Bi replacing Mn (Bi_Mn) in Cs₂MnSnTe₄ in No. 2 (1 out of 4) was studied in r2SCAN, where its cell parameter a equals 6.999 Å, its unit-cell parameter b equals 8.496 Å, its lattice parameter c equals 13.62 Å, its average bond length at the dopant site (4 nearest neighbors) equals 3.014 Å and its change in average atomic volume equals 2.851 %. The (010) surface of RbGeF2Cl in P21/m (12.0 Å film) was studied in HISS, where its ionization energy equals 6.94 eV. A sheet of WMoSSe3 in P21/m (4 layers) was studied in r²SCAN+D3(BJ), where its directional harmonic mean hole mass ⟨1/mh*⟩⁻¹ equals 0.852 m_e. an alpha-V₂O₅(100) slab (d_slab = 8.8 Å) was studied in LDA, where its electron affinity equals 5.99 eV. In the lab, V2O5 (Pmmn) shows an electron affinity of 6.46 eV. Within HSE06, a (100) film of Pb₄CdTe₅ (slab thickness ca. 8 Å, Miller indices {322} referred to the underlying cubic lattice) is found to have a computed Eg (direct) of 1.019 eV. Ca₂Pd₂In in No. 15 was studied in r2SCAN, where its calculated density equals 5.905 g cm⁻³, its mean NN distance equals 2.837 Å, its cell parameter a equals 10.15 Å, its unit-cell parameter b equals 5.729 Å, its lattice parameter c equals 8.160 Å and its β angle of the conventional unit cell equals 104.7 degrees. Measurements on Ca2Pd2In (C2/c) find a = 10.176, b = 5.741, c = 8.127 Å (X-ray powder and single-crystal diffraction, on the paper's own axes). Se replacing Cl (Se_Cl) in CsYSnCl₆ in No. 149 (16.7% Se doping) was studied in optB86b-vdW, where its total magnetic moment per cell equals 0.955 μ_B and its maximum site-projected spin moment equals 0.279 μ_B. Within MACE-MPA-0 (machine-learned potential), Co2Cu2Ag3Al in P4mm (remark: doubtful: the cell and its end members may not have kept one structure) is found to have a formation energy referenced to the Pmm2 phases of Co₂Cu₅Al and Co₂Ag₅Al of 47.70 meV/atom. Within PET-OMat-S (machine-learned potential), CoNi2Cu in R-3m is found to have a compression modulus of 181 GPa. a BiCoO₃(100) slab in No. 62 (d_slab = 10.9 Å) was studied in LDA (remark: doubtful: it includes the strain energy of another functional's geometry), where its surface energy equals 1.18 J m-2. A neutral Zn vacancy defect (Vac_Zn) in Y₄ZnN₃ in No. 194 (vs. pure elements, 48 atoms/cell) was studied in r2SCAN, where its energy of formation equals 0.89 eV. Within vdW-DF-cx, HfMoCN in P31m is found to have a DOS near EF (about ±0.4 eV) of 0.433 states/eV per atom. Within revM06, Sn₃Ge₄Si₅ in No. 6 is found to have a computed width of the largest electronic gap close to EF of 1.630 eV and a computed E_LUMO − E_HOMO of 1.630 eV. Zn replacing Sn (Zn_Sn) in L12 Pt₃Sn (25% Zn doping) was studied in BEEF-vdW, where its DOS near EF (about ±0.4 eV) equals 0.567 states/eV per atom. a Ba₂SrMg(110) slab in No. 123 (d_slab = 12.2 Å) was studied in r2SCAN, where its mean NN distance equals 3.781 Å, its slab thickness between the outermost nuclei equals 9.443 Å and its minimum nearest-neighbour distance equals 3.602 Å. Hf₃Ti₃TeS₅Se₆ in No. 157 (middle pair) was studied in r²SCAN+D3(BJ) (remark: doubtful: the reference from which the result counts may be unsound), where its energy of the pair relative to the two isolated defects equals -0.491 eV. Within r2SCAN, a neutral Sr-on-Ca antisite in SrCaAuSi3 in Fmmm (24-atom cell, from the pure elements) is found to have an energy of formation of -0.01 eV. A sheet of GeSeTe in No. 11 (2-layer stack) was studied in rVV10, where its cleavage energy equals 0.49 J m-2. Ni replacing Rh (Ni_Rh) in LaRhSb₂ in No. 12 (1 out of 8) was studied in r2SCAN, where its cell parameter a equals 6.349 Å, its unit-cell parameter b equals 6.370 Å, its lattice parameter c equals 10.53 Å, its average bond length at the dopant site (4 nearest neighbors) equals 2.526 Å and its change in average atomic volume equals 0.091 %. Within PBEsol, a CaY₂Te₃(112̄0) slab in No. 164 (d_slab = 4.4 Å) is found to have a computed Eg of 0.00 eV. Within r2SCAN, Ba₃Fe₂ZnO₉ in No. 164 is found to have a net spin moment of 0.42 μB per atom. Within r2SCAN, Ti6CuGa2 in P-62m is found to have a cell parameter a of 7.292 Å and a lattice parameter c of 3.140 Å. Within OFR2, a neutral La vacancy in LaPt3Al2 in Cmcm (24-atom cell) is found to have a DOS near EF (about ±0.4 eV) of 0.386 states/eV per atom. a Zr₂NiP₂(112̄0) slab in No. 194 (d_slab = 7.5 Å) was studied in MACE-MPA-0 (machine-learned potential), where its surface energy equals 1.79 J m-2.